First-principles data

DFT (PBE) predicts that Mo (Im-3m) has a lattice parameter a of 3.163 angstrom, a D_calc of 10.07 g/cc and an average nearest-neighbor distance of 2.739 angstrom. Experiment gives it a = 3.147 Å (bcc, extrapolated to zero carbon content) and a density of 10.21 g/cm³ (bcc, 273 K).
MACE-MPA-0 (machine-learned potential) predicts that MnVHf (Imma, No. 74) has a compression modulus of 189 GPa.
DFT (PBEsol) predicts that NbCoAl2 (P4/mmm) (spins alternating (110) planes) has a density of states N(E) averaged over approximately E_F ± 0.4 eV of 0.646 states/eV per atom, a largest atomic spin magnetic moment of 0.960 Bohr magnetons and an energy relative to the ferromagnetically initialized state of -50.84 meV per Co atom.
PET-OMat-S (machine-learned potential) predicts that R8 tin (under 2.5 GPa pressure) has a V/N of 30.3 Å³/atom. As measured, Sn (I41/amd) at ambient pressure has a volume of 27.05 Å³/atom (diffraction).
DFT (r2SCAN) predicts that HfCu2Al (P4mm) has a V/N of 14.8 Å³/atom.
DFT (PBE) gives Zn6SeS2Te3 (P31m, No. 157) a hole effective mass (harmonic mean over directions) of 0.220 mₑ.
GW (G0W0@PBE) predicts that WMo3S3Te5 (Pm) (at 4 GPa) has a computed direct gap E_g,dir of 1.165 eV.
DFT (PBEsol) predicts that an ultrathin sheet of PtS2 (platinum disulfide) (cell parameters taken from PtSe2) has an electron affinity of 4.83 eV.
MACE-MPA-0 (machine-learned potential) predicts that Hg2ZnSTe2 (P3m1, No. 156) has a shear modulus (VRH average) of 15.32 GPa, a Young's modulus (Voigt–Reuss–Hill average) of 40.63 GPa, a single-crystal elastic constant C11 of 62.28 GPa, a single-crystal elastic constant C12 of 28.15 GPa, a single-crystal elastic constant C13 of 24.30 GPa and a single-crystal elastic constant C33 of 73.20 GPa.
DFT (PBEsol) gives ordered SrHf0.5Ti0.5O3 (I4/m, No. 87) ((001) in-plane biaxial strain of +3.6%) a lattice parameter a of 5.802 angstrom, a lattice constant c of 7.890 angstrom, a D_calc of 6.222 g/cc, an average nearest-neighbor distance of 2.123 angstrom, a shortest bond length from Ti to its first coordination sphere of 1.912 angstrom and a longest Ti bond length in the first coordination shell of 2.026 angstrom.
SevenNet-l3i5 (machine-learned potential) predicts that Cd3PbSe2Te2 (Pm, No. 6) ((010) in-plane biaxial strain of -1.6%) has an energy relative to the unstrained structure of 2.543 meV per atom and a mean in-plane stress σ_∥ (positive = tensile) of -0.704 GPa.
DFT (PBE) gives YGa3O6 (R3) a V/N of 11.1 Å³/atom.
DFT (r2SCAN) gives Ru2LaGe2 (I4/mmm, No. 139) a density of states N(E) averaged over approximately E_F ± 0.2 eV of 0.433 states/eV per atom.
PET-OMat-S (machine-learned potential) predicts that NbMo2TiO8 (C2/m, No. 12) (remark: not the ground state) has a lowest zone-center optical phonon frequency (negative if imaginary) of -673.3 1/cm.
DFT-LDA gives Bi3N5 (Imm2, No. 44) a V/N of 14.8 Å³/atom.
r2SCAN+D4 predicts that Be4CdS3Se2 (R3m, No. 160) has a hole effective mass (harmonic mean over directions) of 0.689 mₑ.
RPBE predicts that Ga2Sc2YN5 (R-3m, No. 166) has an electron effective mass of 0.41 mₑ.
PW91 gives ZnMg2 (R32, No. 155) (remark: doubtful: it includes the strain energy of another functional's geometry) a total energy with respect to the P-6m2 structure of -2.46 meV per atom.
DFT (PBE) predicts that InGa2As2Sb (P3m1) has a lattice parameter a of 4.271 angstrom, a lattice constant c of 10.59 angstrom, a D_calc of 5.219 g/cc and an average nearest-neighbor distance of 2.585 angstrom.
RPBE gives an ultrathin sheet of PtSSe (remark: doubtful) an ionisation energy of 6.35 eV.
MACE-MPA-0 (machine-learned potential) gives Pb2GeSn (P-4m2) (remark: without LO-TO splitting) a highest optical phonon frequency at Γ of 146 1/cm.
revPBE+D3 gives trigonal selenium (P3221, No. 154) (under uniaxial strain of -2.25% in the [11-20] direction) a lowest zone-center optical phonon frequency (negative if imaginary) of 111.8 1/cm.
DFT (PBE) predicts that LiInBr2 (P4/mmm) has a computed E_g of 1.21 eV.
DFT (PBEsol) gives rhombohedral iron(III) fluoride (+3.38% shear deformation between [11-20] and [1-100]) a net magnetization of 0.00 Bohr magnetons per atom.